Task: estimate the PBE result for CoNiZnSn in P4mm.
Answer: volume per atom 13.9 Å3/atom

Task: estimate the PBE result for TaNbO5 in Pm (under uniaxial strain of -3% in the [001] direction) (remark: doubtful).
Answer: effective mass of electrons 0.82 m_e

Task: estimate the PBEsol result for Hf8N5 in P-4m2 (under uniaxial strain of +1.2% in the [001] direction) (remark: doubtful).
Answer: E(ε) − E(0) 1.826 meV atom⁻¹

Q: What does WC give for Y2HfTiO7 in Cm?
A: The computed lowest direct band-gap energy E_dir is 4.347 eV.

Task: estimate the PBE result for Co2PtSi6 in I4/mmm (remark: without LO-TO splitting).
Answer: ω_max(Γ) 398 1/cm

Task: estimate the HSE06@PBE result for Na2HCl in R-3m.
Answer: computed energy band gap 5.08 eV

Q: What does PBEsol give for Hg2SSe in R3m (on the lattice of Cd2SSe)?
A: The second-order elastic constant C44 is 11.28 GPa, the Voigt-Reuss-Hill Poisson ratio ν_VRH is 0.401, the isotropic aggregate V_P is 3.180 km/s, the isotropic aggregate V_S is 1.292 km/s and the Debye characteristic temperature from elastic data is 146.1 K.

Q: What does PBEsol give for In2GaAlAs4 in Cm?
A: The heat of formation is -0.27 eV/atom.

Q: What does PBE give for Ta5Nb3C8 in R3m?
A: The volume per atom is 11.2 Å3/atom.

Measurements on Cu (Fm-3m) find a shear modulus of 51.12 GPa (single crystal, 0 K, Hill average of ultrasonic pulse-echo single-crystal constants), a Young's modulus of 120 GPa (fcc), a C11 of 169 GPa (cubic, 298 K), a C12 of 121 GPa (fcc, single crystal, 298 K), a C44 of 75 GPa (cubic, single crystal, 298 K) and a Poisson's ratio of 0.34 (isotropic).
Q: What does EAM (force field) give for face-centered cubic Cu?
A: The shear modulus (VRH average) is 47.95 GPa, the isotropic Young's modulus in the Voigt–Reuss–Hill (VRH) scheme is 128.9 GPa, the second-order elastic constant C11 is 170.0 GPa, the second-order elastic constant C12 is 121.8 GPa, the second-order elastic constant C44 is 75.78 GPa and the Voigt-Reuss-Hill Poisson ratio ν_VRH is 0.344.

In the lab, CuSe (P63/mmc) shows a volume of 19.31 Å³/atom (diffraction).
Q: What does PET-MAD-S 1.6 (machine-learned potential) give for CuSe in F-43m?
A: The volume per atom is 20.0 Å3/atom.

Task: estimate the PBE result for SnGe4SiN8 in C2/m (+2.4% biaxial strain in the (010) plane).
Answer: effective mass of electrons 0.15 m_e

Q: What does PBEsol give for FeCo2NiB4 in Amm2 (under uniaxial strain of +1.2% in the [001] direction)?
A: The magnetic moment is 0.04 μ_B/atom.

Task: estimate the MS2 result for ZrTiSi4 in F222.
Answer: N(E) within ~0.2 eV of E_F 0.336 states/eV per atom

Task: estimate the r2SCAN+D3(BJ) result for paraelectric SbSI (under uniaxial strain of -1.2% in the [010] direction) (remark: doubtful).
Answer: hole effective mass (harmonic mean over directions) 0.589 m_e

Q: What does EAM (force field) give for hexagonal close-packed Ru (biaxial ε_∥ = -0.5%, (0001) plane)?
A: The wavenumber of the lowest-lying optical phonon at the Brillouin zone centre (negative if imaginary) is 154.2 1/cm.